Q: What does HSE06@PBE give for a (110)-oriented chalcopyrite AGS surface in I4̄2d, tetragonal (6.0 Å film)?
A: The EA is 3.95 eV.

Q: What does r2SCAN+D3(BJ) give for a sheet of BiSbSeTe2 in P2/m (1 layer)?
A: The conduction-band effective mass is 0.11 m0.

Task: estimate the PBE result for In substituting for Pb in tetragonal lead titanium oxide in P4mm, tetragonal (25% In).
Answer: a-axis length 3.829 Å, cell parameter along the c axis 4.768 Å, ⟨d_NN⟩ (dopant site, 4-fold coordination) 2.290 Å and per-atom volume change ΔV/V_0 -0.433 %

Q: What does PBE give for a (100)-oriented tetragonal hafnium dioxide surface (7.1 Å film)?
A: The EA is 2.10 eV.
Measurements on HfO2 (phase not stated) find an electron affinity of 2.5 eV.

Task: estimate the PBE result for a (001)-oriented surface of tungsten monocarbide (WC) in Cmcm, orthorhombic (8.9 Å film).
Answer: N(E) within ~0.2 eV of E_F 0.556 states/eV per atom

Task: estimate the revPBE result for FeCoNi in I4mm.
Answer: N(E) within ~0.4 eV of E_F 1.016 states/eV per atom, spin polarization around the Fermi energy -59.71 % and highest spin magnetic moment among all atomic sites 2.552 μB

Q: What does PET-OMAD-S+D3(BJ) (machine-learned potential) give for HfSSe in P3m1?
A: The volume per atom is 21.4 Å³ per atom.

Q: What does PBEsol give for a (001)-oriented film of ZrSb (about 8 Å thick, with As for the outermost Sb)?
A: The WF is 3.82 eV.

Task: estimate the LAK result for tin triphosphide (SnP₃) in R3̄m, rhombohedral.
Answer: N(E) within ~0.4 eV of E_F 0.199 states/eV per atom

Task: estimate the PBE+D3(BJ) result for GaAuS₂ in R3m, rhombohedral.
Answer: N(E) within ~0.2 eV of E_F 0.227 states/eV per atom

Q: What does PBE+D3 give for a (100)-oriented GaBaLiP₂ surface in I4̄m2, tetragonal (6.0 Å film) (remark: doubtful: it includes the strain energy of another functional's geometry)?
A: The specific surface energy is 1.18 J m⁻².

Task: estimate the PBE result for a (010)-oriented surface of trisilver tetroxide (Ag₃O₄) in P2₁/c, monoclinic (9.3 Å film).
Answer: WF 6.16 eV

Task: estimate the HSE06@PBE result for WSSe in Cm, monoclinic.
Answer: computed electronic band gap 1.34 eV
When WSSe (P3m1) is measured, the optical gap is 1.89 eV (film, 1 layer, 4 K, reflectance contrast and photoluminescence).

Q: What does PBEsol give for a neutral H interstitial in W3Ag in Pm-3m (32-atom cell)?
A: The max. displacement of host atoms is 0.052 Å.

Q: What does TPSS give for Si₇Ge in P4̄3m, cubic?
A: The computed largest eigenvalue gap in the neighborhood of the Fermi level is 0.454 eV and the computed energy gap between occupied and unoccupied states is 0.454 eV.

Task: estimate the r2SCAN+D4 result for the (11-20) surface of CuPt-ordered InGaSb2 in R3m (4.5 Å film) (remark: doubtful: it includes the strain energy of another functional's geometry).
Answer: specific surface energy 0.47 J m⁻²

Q: What does HSE06@PBE give for a (0001)-oriented GaInO₃ surface in R3̄, rhombohedral (14.0 Å film)?
A: The computed electronic band gap is 3.49 eV.
When bulk GaInO3 (β-Ga2O3 type, C2/m) is measured, the band gap is 3.3 eV (approximate).

Task: estimate the PBE result for a (101̄0)-oriented Cd₆S₃TeSe₂ surface in P31m, trigonal (19.5 Å film).
Answer: EA 4.58 eV

Q: What does vdW-DF2 give for the (11-20) surface of CuCrSe2 in R3m (3.7 Å film)?
A: The N(E) within ~0.2 eV of E_F is 0.439 states/eV per atom, the spin polarization around the Fermi energy is 100 % and the highest spin magnetic moment among all atomic sites is 3.074 μB.

Task: estimate the PBEsol result for a (100)-oriented SnPbSe₂ surface in P4/nmm, tetragonal (6.5 Å film).
Answer: EA 3.89 eV

Task: estimate the SevenNet-0 (machine-learned potential) result for Ca2PbF6 in P-3m1 (remark: without LO-TO splitting).
Answer: highest Γ-point phonon frequency 359 cm-1

Q: What does rev-vdW-DF2 give for Sn3SSe5 in Cm?
A: The reciprocal of the direction-averaged inverse hole effective mass is 0.427 m0.

Task: estimate the PBEsol result for Nb₂Ta₄N₃ in C2/m, monoclinic.
Answer: computed electronic band gap 0.00 eV

Q: What does PBE+D3(BJ) give for a nanosheet of InYTe₂Cl₂ in Pc, monoclinic (1 layer) (remark: doubtful)?
A: The valence band maximum below the vacuum level is 5.65 eV.

Q: What does PBE give for a (100)-oriented AlGa₄P₅ surface in I4̄m2, tetragonal (7.8 Å film)?
A: The valence band maximum below the vacuum level is 5.45 eV.

Task: estimate the LDA result for I substituting for Se (site 1 of 2) in Sn₃S₂Se₄ in P3̄m1, trigonal (1 in 16).
Answer: ΔE_sub -0.43 eV

Q: What does PBE give for a neutral O-site vacancy (next to 1 Sn and 3 Zn) in a sheet of ZnSn₂O₃ (36-atom cell) (remark: doubtful)?
A: The EA is 2.88 eV.

Q: What does WC give for neutral B at an interstitial site in anti-Th3P4-type La₄Sb₃ (28-atom cell, La-rich) (remark: doubtful: it includes the strain energy of another functional's geometry)?
A: The energy of formation is 1.53 eV.

Task: estimate the PBEsol result for In substituting for Al (next to 3 As and 1 P) in Al₂PAs in P3m1, trigonal (1 in 18).
Answer: a-axis length 3.952 Å, cell parameter along the c axis 6.489 Å, ⟨d_NN⟩ (dopant site, 4-fold coordination) 2.559 Å and per-atom volume change ΔV/V_0 1.084 %

Q: What does r2SCAN give for Pt₃Ni₃ZrHf₅Ge₆ in Pmm2, orthorhombic?
A: The formation energy per atom is -0.93 eV per atom.

Task: estimate the AM05 result for W substituting for Hf in Ti₃HfSi₄ in Pm, monoclinic (1 in 4) (remark: doubtful: it includes the strain energy of another functional's geometry).
Answer: ΔE_sub 1.65 eV

Task: estimate the PBEsol result for a (010)-oriented SnAg₂BaS₄ surface in I222, orthorhombic (3.6 Å film).
Answer: valence band maximum below the vacuum level 5.87 eV